{"formula": "Sr2HfZrO6(100) surface", "sg": "No. 87", "case": "thickness t = 8.6 Å", "xc": "DFT (r2SCAN)", "conduction band minimum below the vacuum level [eV]": 1.91}
{"formula": "lonsdaleite (carbon)", "sg": "No. 194", "case": "(10-10) facet, H-terminated 17.4 Å slab", "xc": "vdW-DF", "remark": "doubtful: it includes the strain energy of another functional's geometry", "surface formation energy with respect to the bulk and H2 molecules [J m-2]": -0.440}
{"formula": "Mg2SnSiN4", "sg": "No. 82", "case": "neutral vacant Sn site, vs. pure elements, 32 atoms/cell", "xc": "revTPSS", "remark": "doubtful: it includes the strain energy of another functional's geometry", "formation energy [eV]": 7.04}
{"formula": "VOCl (vanadium(III) oxide chloride)", "sg": "No. 59", "case": "ultrathin sheet, 1-layer-thick film", "xc": "DFT (PBEsol)", "DOS within ~0.2 eV of E_F [states/eV per atom]": 0.809, "DOS spin polarization near E_F [%]": 100, "maximum site-projected spin moment [μB]": 1.917}
{"formula": "Cd3Hg3S3TeSe2", "sg": "No. 157", "xc": "DFT (LDA)", "remark": "doubtful: it includes the strain energy of another functional's geometry", "E_f [eV/atom]": -0.37}
{"formula": "MoWS2Te2", "sg": "No. 187", "case": "neutral vacant W site, 24-atom supercell, -0.75% in-plane biaxial strain, (0001)-oriented in the ordered crystal's frame, pure-element reservoirs", "xc": "optB88-vdW", "remark": "doubtful: it includes the strain energy of another functional's geometry", "formation energy [eV]": 5.05}
{"formula": "zinc-blende beryllium selenide", "case": "neutral interstitial H, Be-rich environment, 54 atoms per supercell", "xc": "DFT (LDA)", "remark": "doubtful: it includes the strain energy of another functional's geometry", "formation energy [eV]": 2.30}
{"formula": "W2RuIrO8", "sg": "No. 35", "xc": "DFT (PBEsol)", "remark": "doubtful", "DOS within ~0.4 eV of E_F [states/eV per atom]": 0.362}
{"formula": "Ti3Ta2NbC6(100) surface", "sg": "No. 12", "case": "thickness t = 9.3 Å", "xc": "PET-OMat-S (machine-learned potential)", "surface energy per unit area [J m-2]": 3.30}
{"formula": "TiTaNbC3", "sg": "P3m1", "case": "neutral Nb-on-Ti antisite, 24-atom cell, from the pure elements", "xc": "revPBE", "remark": "doubtful: it includes the strain energy of another functional's geometry", "formation energy [eV]": 0.71}
{"formula": "PbGe", "sg": "F-43m", "xc": "DFT (PBEsol)", "DOS within ~0.4 eV of E_F [states/eV per atom]": 0.175}
{"formula": "SnF4 (tin tetrafluoride)", "sg": "No. 139", "case": "ultrathin sheet, N = 2 layers", "xc": "r2SCAN+D3(BJ)", "conduction band minimum below the vacuum level [eV]": 6.77}
{"formula": "rock-salt scandium mononitride(001) surface", "sg": "No. 225", "case": "thickness t = 17.9 Å", "xc": "DFT (LDA)", "DOS within ~0.2 eV of E_F [states/eV per atom]": 0.022}
{"formula": "NbSiC2", "sg": "No. 156", "case": "neutral antisite C on the Si sublattice, vs. pure elements, 36 atoms/cell", "xc": "MACE-MPA-0 (machine-learned potential)", "formation energy [eV]": 4.15}
{"formula": "Ga7Al7Sb2As12", "sg": "P1", "case": "close pair", "xc": "DFT (PBEsol)", "defect–defect interaction energy (negative if attractive) [eV]": 0.106}
{"formula": "K3Ta2NbO9", "sg": "No. 123", "case": "F-for-O substitution (site 2 of 4), sublattice concentration 1/36", "xc": "DFT (PBEsol)", "lattice parameter a [Å]": 3.980, "unit cell dimension c [Å]": 12.05, "mean dopant-site bond length (CN = 2) [Å]": 2.175, "volume change per atom [%]": 0.444}
{"formula": "β-strontium disilicide(110) surface", "sg": "No. 141", "case": "thickness t = 4.7 Å", "xc": "r2SCAN+D4", "DOS within ~0.2 eV of E_F [states/eV per atom]": 0.360}
{"formula": "MgZnSSe(11-20) surface", "sg": "No. 156", "case": "thickness t = 6.1 Å", "xc": "DFT (LDA)", "IP [eV]": 6.14}
{"formula": "ZrNbFe4", "sg": "No. 216", "case": "neutral antisite Zr on the Fe sublattice, vs. pure elements, 24 atoms/cell", "xc": "DFT (PBE)", "formation energy [eV]": 1.42}
{"formula": "NbN (niobium mononitride)", "sg": "No. 109", "case": "neutral interstitial H, 36-atom simulation cell", "xc": "DFT (PBE)", "largest displacement of a host atom [Å]": 0.068}
{"formula": "reidite (zirconium orthosilicate)", "sg": "No. 88", "case": "vanadium-for-Zr substitution, sublattice concentration 1/4", "xc": "DFT (PBEsol)", "M_tot per cell [μB]": 1, "maximum site-projected spin moment [μB]": 0.868}
{"formula": "In3AlN4", "sg": "No. 6", "case": "neutral antisite In on the Al sublattice, 32-atom simulation cell", "xc": "DFT (r2SCAN)", "calculated widest band gap in the vicinity of the Fermi level [eV]": 0.670, "calculated energy separation between the highest filled and lowest empty states [eV]": 0.670}
{"formula": "InGaP2(11-20) surface", "sg": "No. 156", "case": "thickness t = 6.0 Å", "xc": "PBEsol+D3", "conduction band minimum below the vacuum level [eV]": 4.47}
{"formula": "W5Mo2", "sg": "Fmmm", "case": "(100) surface, 4.7 Å film", "xc": "DFT (PBEsol)", "surface energy per unit area [J m-2]": 4.08}
{"formula": "L12 Pd3Sn(111) surface", "sg": "No. 221", "case": "thickness t = 9.2 Å", "xc": "hybrid DFT (HSE06)", "calculated E_g [eV]": 0.00}
{"formula": "rhombohedral bismuth triselenide", "case": "ultrathin sheet, 1-layer-thick film", "xc": "HSE06@PBE", "calculated minimum direct energy gap [eV]": 1.764, "lab value": "Bi2Se3 (tetradymite-type layered, R-3m): optical gap = 0.82 eV (few layers, film, 2 layers, optical absorption)"}
{"formula": "alpha-stannous oxide", "sg": "No. 129", "case": "Sb-for-Sn substitution, 25% Sb doping, +0.5% biaxial strain in the (001) plane", "xc": "DFT (LDA)", "DOS within ~0.4 eV of E_F [states/eV per atom]": 0.219}
{"formula": "Pb5SeTe4", "sg": "C2/m", "case": "(100) surface, 19.8 Å film", "xc": "hybrid DFT (HSE06)", "calculated E_g [eV]": 1.23}
{"formula": "BiSb3Se3Te3", "case": "neutral vacant Se site (next to 2 Bi and 4 Sb) in a sheet, 20-atom simulation cell", "xc": "DFT (PBE)", "remark": "doubtful", "conduction band minimum below the vacuum level [eV]": 4.15}
{"formula": "GeS (germanium monosulfide)", "case": "ultrathin sheet", "xc": "HSE06@PBE", "IP [eV]": 5.38}
{"formula": "Sb2STe2", "sg": "No. 160", "case": "ultrathin sheet, N = 3 layers", "xc": "PBE+D3(BJ)", "average nearest-neighbor distance ⟨d_NN⟩ [Å]": 2.900, "thickness t measured between outermost atomic centres [Å]": 26.42, "mean interlayer d-spacing [Å]": 9.650}
{"formula": "α-Bi2Pd(110) surface", "case": "thickness t = 8.2 Å", "xc": "DFT (LDA)", "work function Φ [eV]": 4.43}